Calculated properties

With DFT-LDA, we obtain for TiSiC2 (R3m) a computed Eg^dir of 1.315 eV.
Calculations on rhombohedral LaAlO3 (R-3c) with GW (G0W0 from PBEsol) yield a computed Eg^dir of 5.770 eV. Experimentally, it has a band gap of 5.6 eV (single crystal, optical measurement).
With GGA-PBE, we obtain for TeMoO6 (No. 63) (remark: doubtful) a ΔHf of -1.30 eV atom⁻¹.
Calculations on In3AlSb2As2 (C2) with r2SCAN meta-GGA yield a mean atomic volume of 30.1 Å^3/atom.